Calculated properties

Crystal  Symmetry  System  lab value  Theory  Remark  Calculated Eg [eV]
InSb  -  thin (110)-oriented layer, ≈12 Å thick, Sb → As substitution at the outermost Sb sites  -  HSE06@PBE  -  0.87
(1 1 0) CuTe surface  No. 225  t_film = 3.8 Å  -  LDA  -  0.00
BiSbTe3  R3m  -  -  PBE+D3(BJ)  doubtful: the gap is so narrow that the bands may be crossed or inverted  0.06
(11-20) Cs2O surface  No. 166  t_film = 4.3 Å  bulk Cs2O (R-3m): band gap = 2.0 eV (approximate)  r²SCAN  -  1.02
YNbO4  P2/c  (010) surface, 10.8 Å film  bulk YNbO4 (C2/c): band gap = 4.4 eV (transmittance)  PBEsol  -  3.16
(0 0 1) rutile-type SiO2 surface  -  t_film = 8.1 Å  bulk SiO2 (P42/mnm): optical gap = 8.75 eV (single crystal, 290 K, optical absorption threshold)  HSE06@PBE  -  4.40
ordered PtSe0.25S1.75  No. 156  2D form, 3-layer-thick film  -  LDA  -  0.38
(1 1 0) ZnTe surface  No. 216  t_film = 10.9 Å  bulk ZnTe (F-43m): band gap = 2.2 eV (approximate)  PBE  -  1.60